DFT results

formula & space group & case & observed & theory & result \\
\hline
Ba$_{7}$Fe$_{16}$N$_{32}$SnSr$_{16}$ & #1 & - & - & r2SCAN & volume 18.6 Å³ per atom \\
MnO$_{10}$Ti$_{4}$ & #88 & - & - & r2SCAN & bulk modulus 193 GPa \\
C$_{6}$HfNb$_{5}$ & #12 & - & - & RPBE & adsorption energy of H by RPBE 0.29 eV \\
beta-InSe & P63/mmc & start: HSE06 & band gap 1.27 eV (300 K, optical absorption) & GW (G₀W₀@HSE06) & computed band gap 1.23 eV \\
PdSnTe3 & Pnma & - & - & r²SCAN+rVV10 & net moment 0.00 μB per atom \\
CaO$_{6}$Sr$_{2}$W & #14 & - & band gap 3.51 eV (double perovskite, powder, optical gap quoted from earlier work) & HSE06 & computed least direct gap 4.70 eV \\
Ba$_{2}$LiMg$_{4}$O$_{24}$P$_{4}$TlW$_{2}$ & #12 & - & - & r²SCAN+rVV10 & density 4.75 g/cm³; energy above competing phases 129 meV/atom; cohesive energy 5.62 eV/atom \\
Zr3Nb3CN5 & P4mm & - & - & r2SCAN & volume 11.5 Å³ per atom \\
F$_{6}$NbTl & #148 & - & - & r²SCAN+rVV10 & bulk modulus 26 GPa \\
LiNi8Ga3O16 & C2 & - & - & r2SCAN & bulk modulus 182 GPa \\
Ag$_{4}$In$_{4}$O$_{32}$S$_{7}$Te (20-1) surface & #8 & - & - & r2SCAN & surface energy 0.39 J/m² \\
Be$_{7}$Cs$_{2}$Hf$_{8}$HgNiTe$_{8}$ & #1 & - & - & r²SCAN+rVV10 & density 8.03 g/cm³; energy above competing phases 14 meV/atom; cohesive energy 4.70 eV/atom; states at Fermi level 0.23 per eV per atom \\
Ag$_{8}$Cd$_{3}$MnS$_{4}$SiSn$_{3}$Te$_{12}$ & #6 & - & - & r²SCAN+rVV10 & shear modulus 13 GPa; Young's modulus 36 GPa \\
B$_{26}$Be$_{2}$HfMg$_{3}$ & #1 & - & - & r²SCAN+rVV10 & density 3.43 g/cm³; energy above competing phases 94 meV/atom; cohesive energy 5.89 eV/atom \\
AlCaN$_{3}$Sn & #160 & - & - & HSE06 & computed least direct gap 3.62 eV; computed band gap with spin-orbit coupling 3.45 eV; density 5.16 g/cm³; energy above competing phases 92 meV/atom \\
C$_{12}$InK$_{23}$N$_{24}$ & #8 & - & - & r2SCAN & hole self-trapping energy 1.16 eV; depth of the self-trapped hole's level 2.69 eV \\
Lu$_{3}$S$_{6}$Y & #43 & - & - & r2SCAN & density 5.47 g/cm³; energy above competing phases 10 meV/atom; cohesive energy 5.82 eV/atom \\
ordered In$_{0.5}$Al$_{0.5}$Cl$_{2}$ & P2$_{1}$2$_{1}$2$_{1}$ & - & - & r2SCAN & energy of formation -1.57 eV per atom \\
O$_{6}$Pt$_{2}$Rh (101) surface & #136 & - & - & r2SCAN & surface energy 1.91 J/m² \\
BaBe$_{4}$O$_{7}$Sn & #186 & - & - & r²SCAN+rVV10 & energy of formation -2.85 eV per atom \\
F$_{6}$HNaOTe & #1 & - & - & derived from HSE06, and from the study of self-trapping (r²SCAN+rVV10, with the carrier's self-interaction removed), with any spin-orbit correction & computed band gap, with any spin-orbit shift, less the depth of the self-trapped hole's level 1.44 eV \\
Bi4Ti9O18 & P-1 & - & - & r2SCAN & computed band gap 0.00 eV \\
AgLa$_{2}$O$_{2}$P & #12 & - & - & DD-r²SCANH with spin-orbit coupling & computed band gap 1.57 eV \\
ClF$_{2}$Pr & #166 & - & - & r²SCAN+rVV10 & energy of formation -3.91 eV per atom \\